2H-WSe2, (0001) in-plane biaxial strain of -1.2% | r2SCAN+rVV10 | E_strain: 4.658 meV/atom | average in-plane normal stress (+ tensile, − compressive): -3.026 GPa
cubic perovskite CsHgF3 | GW (G0W0 from PBE) | calculated E_g: 2.24 eV
LaZn2 intermetallic (Imma), (001) in-plane biaxial strain of -0.8% | r2SCAN | unit-cell edge length a: 4.636 Å | unit-cell edge length b: 7.561 Å | lattice constant c: 7.528 Å | density: 6.787 g cm⁻³ | average nearest-neighbor distance: 2.806 Å | shortest La–X distance (X in the first shell): 3.128 Å [experimental value: LaZn2 (Imma): a = 4.689, b = 7.638, c = 7.593 Å (diffraction, on the paper's own axes)]
scandium lead carbide Sc3PbC (Pm-3m) | PBEsol | VRH Poisson's ratio: 0.188 | longitudinal wave velocity of the polycrystalline aggregate: 5.798 km/s | speed of sound (shear waves, polycrystal): 3.595 km/s | θ_D from elastic constants: 447.5 K
Mo3Ni2Si (Fd-3m) | PBE | unit-cell edge length a: 10.83 Å
gallium sulfide GaS, two-dimensional (2D) nanosheet | HSE06@PBE | calculated smallest valence-to-conduction band gap at the same k-point: 3.644 eV
In2CN (R-3m) | MACE-MPA-0 (machine-learned potential) | E_f: 0.90 eV atom⁻¹
copper gallium indium oxide Cu2GaInO4 (P-3m1) | PBEsol | G_H: 43.61 GPa | VRH-averaged elastic modulus E: 119.0 GPa | second-order elastic constant C11: 188.4 GPa | second-order elastic constant C12: 86.43 GPa | second-order elastic constant C13: 110.9 GPa